First-principles data

When InGaAs2 [Cm] (-0.75% biaxial strain in the (001) plane) is calculated with HSE06 hybrid DFT, the calculated lowest direct band-gap energy E_dir is 0.699 eV. Experiment gives unstrained Ga0.5In0.5As (alloy, F-43m) a band gap of 0.75 eV.
We ran SG4 on MgAsTe [Pmn2_1] (remark: doubtful: it relaxed to a cell whose proportions differ from the given one's by over 8%) and found that its atomic volume is 24.0 Å3/atom.
We ran optB86b-vdW on La2PtZnN [P4/mmm] and found that its density of states within about 0.2 eV of the Fermi energy is 0.511 states/eV per atom.
We ran DFT (PBEsol) on BiCaO2I [I4mm] and found that its absorption edge at α = 10 μm⁻¹ is 2.908 eV, its optical reflectance for 589 nm light is 22.05 %, its real part of the complex refractive index at 589 nm is 2.770, its optical constant k at λ = 589 nm is 0.000, its real part of the complex refractive index at 193 nm is 1.727 and its optical constant k at λ = 193 nm is 1.772.
We ran HSE06+D3(BJ) on ordered Ga0.5Al0.5Te0.125Se0.875 [P3m1] and found that its atomic volume is 24.3 Å3/atom.
We ran r2SCAN meta-GGA on NiPtSi [P4/nmm] and found that its cell parameter a is 3.555 Å, its lattice constant c is 6.002 Å, its D_calc is 12.34 g/cm³, its mean nearest-neighbour distance is 2.321 Å and its Ni–neighbour distance averaged over the 12 closest atoms is 2.542 Å.
We ran HSE06 hybrid DFT on zinc-blende boron nitride (uniaxially strained by +3.6% along [001]) and found that its calculated lowest direct band-gap energy E_dir is 10.27 eV, its energy relative to the unstrained structure is 18.05 meV/atom and its uniaxial stress (+ tensile, − compressive) is 27.83 GPa. Measurements on BN (hexagonal (layered), P63/mmc) find a smallest direct gap of 6.42 eV (film, 300 K, photocurrent excitation spectroscopy).
We ran r2SCAN meta-GGA on IrRu5V2 [Amm2] and found that its calculated energy band gap is 0.00 eV.
We ran r2SCAN meta-GGA on PbSr4S5 [I4/m] and found that its formation energy from the elements is -2.13 eV per atom.
We ran MACE-MPA-0 (machine-learned potential) on Cu2LuLaO2Te2 [P4mm] and found that its atomic volume is 19.6 Å3/atom.
We ran DFT (PBEsol) on Si2GeP4 [Imma] and found that its density of states within about 0.4 eV of the Fermi energy is 0.397 states/eV per atom, its GH is 22.90 GPa, its VRH Young's modulus is 63.92 GPa, its max. Γ phonon freq. (computed cell) is 435.2 cm⁻¹, its energy of mixing ΔE_mix (reference states: Ge3P4 and Si3P4, both in space group Fd-3m) is 22.12 meV/atom and its ν (Hill average) is 0.395.
We ran r2SCAN meta-GGA on ordered Mg0.25Zn0.75Te [R3m] and found that its formation energy from the elements is -0.67 eV per atom.
We ran HSE06 hybrid DFT on Cd2OTe [I-42d] ((001) in-plane biaxial strain of +3%) and found that its atomic volume is 24.0 Å3/atom.
We ran DFT (PBEsol) on BeSe [P42/mnm] and found that its lowest Γ-point phonon frequency excluding acoustic modes (imaginary reported as negative) is 37.83 cm⁻¹, its lattice thermal conductivity (κxx + κyy + κzz)/3 at 300 K is 39.76 W/m-K, its κL (⊥ c, 300 K) is 31.90 W/m-K, its phonon thermal conductivity along the c-axis at 300 K is 55.47 W/m-K and its direction-averaged lattice contribution to the thermal conductivity at 300 K with every element isotopically pure is 52.56 W/m-K.
We ran PET-OMAD-S (machine-learned potential) on beryllium sulfide [P4_2/mnm] and found that its C44 is 52.48 GPa, its ν (Hill average) is 0.276, its longitudinal sound speed in the polycrystalline material is 7.901 km s⁻¹, its polycrystalline transverse sound velocity is 4.392 km s⁻¹ and its Debye temperature (elastic) is 592.6 K.
When AlCu2Ni2 [I4/mmm] ((001) in-plane biaxial strain of +2%) is calculated with PET-OMat-S (machine-learned potential), the lowest Γ-point phonon frequency excluding acoustic modes (imaginary reported as negative) is 156.7 cm⁻¹.